Calculated properties

compound & space group & case & functional & remark & result & observed \\
\hline
AsBa2Li2P & Pmmn & (101) facet & DFT-r2SCAN & - & VBM depth below vacuum 3.18 eV & - \\
BCo3Ge3Ni2 & P6_3/mcm & - & DFT-r2SCAN & - & calculated VBM–CBM gap 0.00 eV & - \\
AgNb & P4/nmm & (103) facet & DFT-r2SCAN & - & WF 4.07 eV & - \\
BaO & F-43m & - & DFT-r2SCAN & - & modulus of rigidity 9 GPa; Young's modulus 25 GPa & BaO (Fm-3m): shear modulus 35.4 GPa \\
Bi3Cd2Gd3O13Te & C2/m & - & DFT-r2SCAN & the magnetic order is undecided & magnetic moment per atom 0.00 μB/atom & - \\
chalcopyrite-ordered As2GaIn & - & - & G0W0 from r²SCAN (with r²SCAN's spin-orbit coupling added) & - & minimum vertical band gap from one-shot GW with spin-orbit coupling 0.64 eV; calculated Eg,dir − Eg (G0W0+SOC) 0.00 eV & - \\
GeO4Pt & Cmmm & - & DFT-HSE06 & - & calculated lowest direct bandgap 1.25 eV & - \\
BeRu3 & P6_3/mmc & (10-11) facet & DFT-r2SCAN & - & surface energy per unit area 2.50 J/m2 & - \\